Simulation summary

W2Se3S (Cm), +2.4% biaxial strain in the (001) plane by r2SCAN+D3(BJ) => maximum first-shell bond length around tungsten 2.551 Å, strain perpendicular to the (001) plane -1.330 %
YVAl₆ (No. 65), Amm2 ordering, 80% unlike pairs by PBEsol => formation enthalpy -0.25 eV/atom
rock-salt TiN (Fm-3m) by PBEsol => atomic volume 9.4 Å^3/atom; vs lab value: volume = 9.51 Å³/atom (diffraction)
BaMnO₃ (No. 160), biaxially strained by +4.5% in the (0001) plane, cell otherwise fixed by mBJ => max. atomic spin moment m_s 2.560 μB; vs lab value: unstrained BaMnO3 (hexagonal, P63/mmc): ordered moment = 3 μB (for Mn, 1.8 K)
GeSe2, sheet by PBE+D3 => calculated energy gap 0.00 eV
Ge₉Si (No. 160) by PET-OMAD-S (machine-learned potential) => formation enthalpy 0.00 eV/atom
pyrite-type PdSb₂ by optB88-vdW => atomic volume 23.8 Å^3/atom; vs lab value: volume = 22.51 Å³/atom (diffraction)
Nb₄CrN₅ (No. 12) by PET-OMat-S (machine-learned potential) => Voigt–Reuss–Hill shear modulus 97.25 GPa, E_VRH 258.3 GPa, VRH Poisson's ratio 0.328, aggregate compressional wave velocity V_P 7.021 km/s, S-wave velocity of the polycrystalline material 3.552 km/s, θ_D from elastic constants 539.1 K
VMnO₄ (No. 65) by PBEsol => formation enthalpy -2.14 eV/atom
Y₂MoN₂O₂ (No. 187) by PBEsol => calculated energy gap 0.00 eV
HfZrS₄ (No. 156) by r2SCAN+rVV10 => atomic volume 22.8 Å^3/atom
TlGaSeTe (C2), +2.25% shear strain between [100] and [010] by PBE => strain energy E_s 0.342 meV atom⁻¹, shear stress τ 0.170 GPa
brannerite-type CdV2O6 (C2/m), +3% biaxial strain in the (010) plane, other dimensions held by revPBE => electron effective mass 1.83 mₑ
Zn2SeTe (P-4m2) by Stillinger-Weber (force field) => incompressibility 75 GPa
Sc₂PbHfO₆ (No. 31) by MACE-MPA-0 (machine-learned potential) => atomic volume 12.7 Å^3/atom
demicheleite-(I) (BiSI) (No. 62) by PBE+D3(BJ) (remark: doubtful) => orientationally averaged effective hole mass (harmonic average) 0.649 mₑ
Cs4As3Cl3 (Cm), +2% biaxial strain in the (001) plane, other dimensions held by r2SCAN => average nearest-neighbor distance ⟨d_NN⟩ 3.071 Å, shortest center-to-vertex distance in the Cl coordination polyhedron 3.297 Å, maximum first-shell bond length around chlorine 3.707 Å
Ba₃HfTi₂O₉ (No. 25), -2.4% (100) biaxial strain by r2SCAN => calculated energy gap 2.58 eV
PdAg₃ (No. 65) by PBE => atomic volume 17.1 Å^3/atom
zinc-blende GeC (No. 216) by revTPSS (remark: doubtful: it includes the strain energy of another functional's geometry) => total energy with respect to the P3m1 structure 0.84 meV atom⁻¹
TiNb₅C₃N₃ (No. 8), -2.4% (010) biaxial strain by PBE => electronic DOS in a window of about ±0.4 eV centered on the Fermi energy 0.381 states/eV per atom, strain energy E_s 24.04 meV atom⁻¹, mean in-plane stress σ_∥ (positive = tensile) -15.13 GPa
Co₃NiC₂ (No. 6), biaxially strained by +2.4% in the (001) plane, cell otherwise fixed by PBEsol => average nearest-neighbor distance ⟨d_NN⟩ 1.892 Å, shortest center-to-vertex distance in the Ni coordination polyhedron 1.938 Å, maximum first-shell bond length around nickel 1.960 Å
anatase (TiO₂), -1% (100) biaxial strain by r2SCAN => atomic volume 11.3 Å^3/atom; vs lab value: unstrained TiO2 (I41/amd): volume = 11.17 Å³/atom (diffraction)
ErAgOS (No. 119) by SevenNet-l3i5 (machine-learned potential) => lowest q = 0 optical phonon frequency ν_opt (minus sign if imaginary) -239.6 cm-1
Cu2GaAlTe4 (I-4) by LDA => calculated min. direct gap 0.781 eV; vs lab value: Cu2GaAlTe4 (alloy, I-42d): band gap = 1.65 eV (film, optical absorption)
In₂Ga₃Al₃N₈ (No. 6), +0.5% (100) biaxial strain by LDA => calculated energy gap 1.60 eV
Li2Cd2NP (R3m) by SevenNet-0 (machine-learned potential) => lowest q = 0 optical phonon frequency ν_opt (minus sign if imaginary) 74.67 cm-1
Hg₆SeS₂Te₃ (No. 157), -0.75% (10-10) biaxial strain by PET-OMAD-S+D3(BJ) (machine-learned potential) => atomic volume 29.2 Å^3/atom
RuSe₂ (No. 58), -2.4% [010] uniaxial strain by PBEsol => atomic volume 17.7 Å^3/atom; vs lab value: unstrained RuSe2 (Pa-3): volume = 17.42 Å³/atom (diffraction)
Ir₅Co₃Al₈ (No. 47) by SevenNet-l3i5 (machine-learned potential) => atomic volume 12.9 Å^3/atom
CoP (Pnma) by PET-OMat-S (machine-learned potential) => atomic volume 11.5 Å^3/atom; vs lab value: volume = 11.66 Å³/atom (diffraction)
BaMg₂Sb₂ (No. 164) by rev-vdW-DF2 => calculated energy gap 0.98 eV